Calculated properties

Ca2O6SnZr [Fm-3m] by PET-MAD-S 1.6+D3(BJ) (machine-learned potential) (remark: without LO-TO splitting) → top optical phonon 894 cm-1
zinc-blende TeZn by PET-OMat-S (machine-learned potential) (remark: without LO-TO splitting) → top optical phonon 166 cm-1; vs experiment: highest zone-centre phonon 177 cm⁻¹ (zinc blende, single crystal, 300 K, off-resonance Raman)
WSSe, sheet by DFT-PBE (remark: without LO-TO splitting) → top optical phonon 409 cm-1
Ge2Th3 [P4/mbm], -0.75% biaxial strain in the (001) plane by DFT-PBEsol (remark: without LO-TO splitting) → top optical phonon 200 cm-1
CaSrSn2O6 [Fm-3m] by MACE-MPA-0 (machine-learned potential) (remark: without LO-TO splitting) → top optical phonon 799 cm-1
Br3Cs2I3Nb2 [Amm2], -0.5% biaxial strain in the (001) plane by SevenNet-l3i5 (machine-learned potential) (remark: without LO-TO splitting) → top optical phonon 289 cm-1
C2MoReS2 [P2/m] by SevenNet-l3i5 (machine-learned potential) (remark: without LO-TO splitting) → top optical phonon 859 cm-1
O3PbZr [Pm-3m], on the lattice of PbTiO3 by DFT-PBE (remark: without LO-TO splitting) → top optical phonon 728 cm-1
AsGaInP [Pmm2] by PET-OMAD-S (machine-learned potential) (remark: without LO-TO splitting) → top optical phonon 315 cm-1
Li2NiPtZn4 [R-3m] by PET-OMat-S (machine-learned potential) (remark: without LO-TO splitting) → top optical phonon 386 cm-1
SiGe [R-3m] by GFN1-xTB (tight binding) (remark: without LO-TO splitting) → top optical phonon 436 cm-1; vs experiment: Si0.5Ge0.5 (diamond-type random alloy, Fd-3m): highest zone-centre phonon 490 cm⁻¹ (film, 300 K, Raman scattering)
MgO2Zn [R-3m], +0.8% biaxial strain in the (0001) plane by MACE-MPA-0 (machine-learned potential) (remark: without LO-TO splitting) → top optical phonon 505 cm-1
CuPt-ordered GaInSb2, +1.5% biaxial strain in the (0001) plane by WC (remark: without LO-TO splitting) → top optical phonon 204 cm-1
Ge2NiZn [P-3m1], on the lattice of NiZnSn2 by PET-OMat-S (machine-learned potential) (remark: without LO-TO splitting) → top optical phonon 202 cm-1
Heusler CuRh2Sn, +1.2% biaxial strain in the (001) plane by DFT-r2SCAN (remark: without LO-TO splitting) → top optical phonon 208 cm-1
zinc-blende GaAs [F-43m], +2% biaxial strain in the (110) plane by GFN1-xTB (tight binding) (remark: without LO-TO splitting) → top optical phonon 209 cm-1; vs experiment: unstrained GaAs (F-43m): highest zone-centre phonon 269 cm⁻¹ (far-infrared ellipsometry)
MgO4Zn3 [P-4m2], +3% uniaxial strain along [110] by rigid-ion Morse (force field) (remark: without LO-TO splitting) → top optical phonon 666 cm-1
LuIn2GaO6 [R3] by MACE-MPA-0 (machine-learned potential) (remark: without LO-TO splitting) → top optical phonon 605 cm-1
eitelite C2MgNa2O6 by DFT-r2SCAN (remark: without LO-TO splitting) → top optical phonon 1451 cm-1
MgS5Zn4 [R3m] by DFT-r2SCAN (remark: without LO-TO splitting) → top optical phonon 400 cm-1
AlN4ScY2 [P-42m] by DFT-PBEsol (remark: without LO-TO splitting) → top optical phonon 601 cm-1
CsCl-type RuTi, -1.6% biaxial strain in the (110) plane by DFT-PBEsol (remark: without LO-TO splitting) → top optical phonon 247 cm-1
PbZn4Se5 [I4/mmm] by MACE-MPA-0 (machine-learned potential) (remark: without LO-TO splitting) → top optical phonon 193 cm-1
HfMoN2 [P-3m1] by PET-OMAD-S (machine-learned potential) (remark: without LO-TO splitting) → top optical phonon 540 cm-1